{"formula": "trigonal Sn8Ni7Cu", "sg": "P-3m1, #164", "xc": "PBEsol", "B0 [GPa]": 124}
{"formula": "orthorhombic BS", "sg": "Fmm2, #42", "case": "lattice parameters set to BSe values", "xc": "rev-vdW-DF2", "B0 [GPa]": 21, "lab value": "unstrained BS (rhombohedral r-BS, R-3m): bulk modulus 42.2 GPa (powder, 300 K, synchrotron X-ray diffraction in diamond anvil cell)"}